DFT results

SevenNet-l3i5 (machine-learned potential) gives Zn2PbGeO6 (R3) a shear modulus (Hill average) of 59.91 GPa, a Young's modulus (Hill average) of 159.8 GPa, an elastic constant C11 of 269.6 GPa, an elastic constant C12 of 139.0 GPa, an elastic constant C13 of 103.2 GPa and an elastic constant C33 of 223.7 GPa. PET-MAD-S 1.6+D3(BJ) (machine-learned potential) predicts that monoclinic W2Mo2S3Te5 (#6) has a shear modulus (Hill average) of 23.73 GPa, a Young's modulus (Hill average) of 58.20 GPa and a Poisson's ratio (Hill average) of 0.226. PET-OMAD-S (machine-learned potential) predicts that monoclinic Al6Se7 (#11) has a shear modulus (Hill average) of 29.93 GPa, a Young's modulus (Hill average) of 74.30 GPa, a Poisson's ratio (Hill average) of 0.241, a longitudinal speed of sound in a polycrystal of 4.442 km/s, a transverse speed of sound in a polycrystal of 2.594 km/s and an elastic Debye temperature of 312.8 K. DFT (PBEsol) gives marcasite-type ruthenium diarsenide (#58) a shear modulus (Hill average) of 114.9 GPa and a Young's modulus (Hill average) of 281.3 GPa. r2SCAN meta-GGA predicts that tetragonal ordered Mg0.2Hg0.8S (#119) has a shear modulus (Hill average) of 15.70 GPa, a Young's modulus (Hill average) of 43.24 GPa, an elastic constant C11 of 86.25 GPa, an elastic constant C12 of 38.19 GPa and an elastic constant C13 of 52.91 GPa. MACE-MPA-0+D3(BJ) (machine-learned potential) predicts that trigonal ordered AlSe0.75S0.25 (#156) has a shear modulus (Hill average) of 22.90 GPa, a Young's modulus (Hill average) of 57.61 GPa, an elastic constant C11 of 99.20 GPa, an elastic constant C12 of 34.72 GPa, an elastic constant C13 of 18.81 GPa and an elastic constant C33 of 45.84 GPa. PET-OMat-S (machine-learned potential) gives cubic Li3Cd (#225) a shear modulus (Hill average) of 7.39 GPa, a Young's modulus (Hill average) of 19.94 GPa, an elastic constant C11 of 24.64 GPa, an elastic constant C12 of 20.71 GPa, an elastic constant C44 of 16.38 GPa and a Poisson's ratio (Hill average) of 0.349. DFT-LDA predicts that tetragonal BaSrNb2O6 (#123) has a shear modulus (Hill average) of 104.1 GPa, a Young's modulus (Hill average) of 267.3 GPa, an elastic constant C11 of 418.1 GPa, an elastic constant C12 of 100.2 GPa, an elastic constant C13 of 101.5 GPa and an elastic constant C33 of 416.2 GPa. DFT (PBE) predicts that vacancy-ordered double perovskite cesium hexachlorostannate(IV) has a shear modulus (Hill average) of 4.50 GPa, a Young's modulus (Hill average) of 11.52 GPa, an elastic constant C11 of 13.46 GPa, an elastic constant C12 of 6.27 GPa and an elastic constant C44 of 5.24 GPa. In the lab, SiO2 (P42/mnm) at ambient pressure shows a Young's modulus of 536.2 GPa (single crystal, Hill average of measured single-crystal constants). In the lab, SiO2 (stishovite (rutile structure), P42/mnm) at ambient pressure shows a C11 of 453 GPa (298 K), a C12 of 211 GPa (298 K) and a C13 of 203 GPa (298 K). In the lab, SiO2 (stishovite, P42/mnm) at ambient pressure shows a shear modulus of 217 GPa. r2SCAN meta-GGA gives rutile-type silicon(IV) oxide (at 5 GPa) a shear modulus (Hill average) of 234.0 GPa, a Young's modulus (Hill average) of 569.3 GPa, an elastic constant C11 of 482.6 GPa, an elastic constant C12 of 237.3 GPa and an elastic constant C13 of 207.9 GPa. vdW-DF-C09 predicts that tetragonal ordered ZnS0.5Se0.5 (#115) has a shear modulus (Hill average) of 19.34 GPa, a Young's modulus (Hill average) of 53.55 GPa and an energy relative to the P3m1 structure of -4.39 meV/atom. As measured, InSb (F-43m) has a shear modulus of 23 GPa (isotropic average), a Young's modulus of 61.9 GPa (zincblende, isotropic polycrystal average), a C11 of 69.2 GPa, a C12 of 36.7 GPa (zincblende, 298 K), a C44 of 30.2 GPa (cubic ZnS structure) and a Poisson's ratio of 0.298 (isotropic average of measured elastic constants). DFT (PBEsol) predicts that indium monoantimonide has a shear modulus (Hill average) of 19.83 GPa, a Young's modulus (Hill average) of 51.53 GPa, an elastic constant C11 of 60.58 GPa, an elastic constant C12 of 33.90 GPa, an elastic constant C44 of 25.87 GPa and a Poisson's ratio (Hill average) of 0.299. SevenNet-0 (machine-learned potential) gives rhombohedral In2GaAlO6 (#146) a shear modulus (Hill average) of 69.15 GPa, a Young's modulus (Hill average) of 183.1 GPa, an elastic constant C11 of 293.9 GPa, an elastic constant C12 of 142.0 GPa, an elastic constant C13 of 109.5 GPa and an elastic constant C33 of 258.9 GPa. PET-OMat-S (machine-learned potential) gives geikielite (MgTiO3) (R-3) a shear modulus (Hill average) of 83.30 GPa, a Young's modulus (Hill average) of 212.8 GPa, an elastic constant C11 of 309.5 GPa, an elastic constant C12 of 130.7 GPa, an elastic constant C13 of 81.77 GPa and an elastic constant C33 of 246.0 GPa. PET-OMAD-S (machine-learned potential) predicts that tetragonal TiNbC2 (#123) has a shear modulus (Hill average) of 159.4 GPa, a Young's modulus (Hill average) of 396.1 GPa, an elastic constant C11 of 464.5 GPa, an elastic constant C12 of 194.2 GPa, an elastic constant C13 of 106.2 GPa and an elastic constant C33 of 564.3 GPa. MACE-MPA-0 (machine-learned potential) gives Sr2TiMnO6 (P4/mmm) a shear modulus (Hill average) of 93.13 GPa, a Young's modulus (Hill average) of 229.5 GPa, an elastic constant C11 of 270.9 GPa, an elastic constant C12 of 83.37 GPa, an elastic constant C13 of 80.90 GPa and an elastic constant C33 of 253.6 GPa.